Computed values

| Compound | Space group | Case | Theory | Remark | Result | experimental value |
|---|---|---|---|---|---|---|
| Hf0.5Zr0.5O2 (polar orthorhombic, No. 29) doped with Al and Ta on 6.25% and 6.25% of the cation sites respectively | - | no applied stress, one SQS realization with cell contents Hf14Zr14Al2Ta2O64 | DFT-r2SCAN | not checked against measurements | lattice constant a 5.274 Å; lattice constant b 5.010 Å; lattice constant c 5.052 Å | - |
| MgZn2-type YRe2 | - | - | DFT-r2SCAN | - | lattice constant a 5.403 Å; lattice constant c 8.814 Å | a = 5.396, c = 8.819 Å (MgZn2 type (C14)) |
| Be and Sn co-doped wurtzite GaN (4.17% and 4.17% of cation sites, respectively) | - | no applied stress, one SQS realization with cell contents Ga44Be2Sn2N48 | r²SCAN+rVV10 | not checked against measurements | lattice constant a 3.176 Å; lattice constant c 5.171 Å | - |
| Zn,O-codoped wurtzite Al0.75Sc0.25N with 4.17% of the cation sites occupied by Zn and 4.17% of the anion sites by O | - | no applied stress, one SQS realization with cell contents Al34Sc12Zn2N46O2 | r²SCAN+rVV10 | not checked against measurements | lattice constant a 3.221 Å; lattice constant c 5.018 Å | - |
| RP Ca2TiO4 | - | -2% biaxially strained (001) film, orthorhombic Pbca, axes as in the undistorted Ruddlesden-Popper cell, a ≤ b | r²SCAN+rVV10 | not checked against measurements | lattice constant a 3.726 Å; lattice constant b 3.726 Å; lattice constant c 12.189 Å; volume per formula unit 84.61 Å³; mean bond angle at the anions that join octahedra 154.6 degrees | - |
| polar orthorhombic (Pca21) HfO2 with Mo on 12.5% of the cation sites and compensating vacancies on 6.25% of the cation sites | - | stress-free, one quasi-random Hf26Mo4O64 cell | DFT-r2SCAN | not checked against measurements | lattice constant a 5.300 Å; lattice constant b 5.008 Å; lattice constant c 5.071 Å | - |
| zinc blende AlN doped with Ge on 6.25% of cation sites, charge-compensated by cation vacancies on 2.08% of cation sites | - | no applied stress, one SQS realization with cell contents Al44Ge3N48 | DFT-r2SCAN | not checked against measurements | lattice constant a 4.377 Å | - |
| perovskite SrTiO3 with 1 W substituting for Ti and 1 Sr vacancy per 4 formula units | - | most stable configuration found, fully relaxed, P1 symmetry, pseudocubic a ≤ b ≤ c | DFT-PBEsol | not checked against measurements | lattice constant a 3.850 Å; lattice constant b 3.870 Å; lattice constant c 3.931 Å; volume per formula unit 58.57 Å³; mean bond angle at the anions that join octahedra 169.2 degrees; largest deviation of a cell angle from 90° 0.2 degrees | - |
| halite-type AlN with lutetium replacing 25% of the host cations | - | no applied stress, one SQS realization with cell contents Al36Lu12N48 | DFT (LDA) | not checked against measurements | lattice constant a 4.224 Å | - |
| perovskite compound KNbO3 | - | +3% biaxial strain in the (001) film plane, Amm2 symmetry, axes of the pseudocubic cell with a ≤ b | DFT-PBEsol | not checked against measurements | lattice constant a 4.125 Å; lattice constant b 4.125 Å; lattice constant c 3.913 Å; volume per formula unit 66.57 Å³; mean bond angle at the anions that join octahedra 169.2 degrees | - |
| TiO2:Ta (rutile, 4 Ta_Ti and 1 V_Ti in 12 formula units) | - | minimum-energy configuration among those examined, no residual stress, sp. gr. P1, rutile parent-cell axes (a ≤ b) | DFT-PBEsol | not checked against measurements; the rutile cell can't hold a distortion that may lower it | lattice constant a 4.662 Å; lattice constant b 4.662 Å; lattice constant c 2.994 Å; volume per formula unit 32.54 Å³; largest deviation of a cell angle from 90° 0.1 degrees | - |
| polar o-ZrO2 co-doped with cation-site Ga (3.12%) and anion-site F (1.56%) | - | no applied stress, one SQS realization with cell contents Zr31GaO63F | DFT-PBEsol | not checked against measurements | lattice constant a 5.260 Å; lattice constant b 5.047 Å; lattice constant c 5.068 Å | - |
| cubic NbIr3 | Pm-3m | - | DFT-r2SCAN | - | lattice constant a 3.900 Å | a = 3.893 Å (diffraction) |
| halite-type GaN with erbium replacing 25% of the host cations | - | no applied stress, one SQS realization with cell contents Ga36Er12N48 | DFT-r2SCAN | not checked against measurements | lattice constant a 4.496 Å | - |
| superlattice of alternating (111) layers of rock-salt SrO and BaO | - | cation planes per layer: 1/1, stress: 0, space group: R-3m, axes: pseudocubic, a ≤ b ≤ c | r²SCAN+rVV10 | not checked against measurements | lattice constant a 5.331 Å; lattice constant b 5.331 Å; lattice constant c 5.331 Å; volume per formula unit 37.88 Å³; largest deviation of a cell angle from 90° 0.3 degrees | - |
| bulk hcp Co | - | unstressed | r²SCAN+rVV10 | not checked against measurements | lattice constant a 2.466 Å; lattice constant c 4.002 Å | - |